{"formula": "AlGa", "sg": "P-6m2", "xc": "r2SCAN meta-GGA", "atomic volume [Å³ per atom]": 16.7}
{"formula": "YSc2InN4", "sg": "P4/mmm", "case": "-1% (001) biaxial strain", "xc": "SOGGA", "atomic volume [Å³ per atom]": 12.2}
{"formula": "Hf2VSi2Ge", "sg": "Cmmm", "xc": "r2SCAN+rVV10", "atomic volume [Å³ per atom]": 16.1}
{"formula": "CrCuTe4", "sg": "P2/m", "case": "+3% (100) biaxial strain", "xc": "DFT (PBEsol)", "atomic volume [Å³ per atom]": 25.5}
{"formula": "β-strontium bromide", "sg": "Fm-3m", "xc": "PET-OMAD-S+D3(BJ) (machine-learned potential)", "atomic volume [Å³ per atom]": 31.2, "experiment": "SrBr2 (P4/n): volume 32.22 Å³/atom (diffraction)"}
{"formula": "Sr2CaIn3Bi6", "sg": "C2/m", "xc": "r2SCAN meta-GGA", "atomic volume [Å³ per atom]": 30.8}
{"formula": "silver indium telluride", "sg": "P3m1", "xc": "DFT (PBEsol)", "atomic volume [Å³ per atom]": 33.2, "experiment": "AgInTe2 (I-42d): volume 33.02 Å³/atom (diffraction)"}
{"formula": "Rb2KInI4", "sg": "P2/m", "xc": "LAK", "atomic volume [Å³ per atom]": 47.8}
{"formula": "Y2CuZnAs2O2", "sg": "P-4m2", "xc": "DFT (PBEsol)", "atomic volume [Å³ per atom]": 16.3}
{"formula": "copper chromium diselenide", "sg": "R3m", "case": "at 5 gigapascals", "xc": "DFT-LDA", "atomic volume [Å³ per atom]": 17.1, "experiment": "CuCrSe2 (R3m) at ambient pressure: volume 18.89 Å³/atom (diffraction)"}
{"formula": "Pt3Se8", "sg": "R-3", "xc": "DFT (PBEsol)", "atomic volume [Å³ per atom]": 19.8}
{"formula": "Au2GaSb", "sg": "R3m", "xc": "MACE-MPA-0 (machine-learned potential)", "atomic volume [Å³ per atom]": 22.0}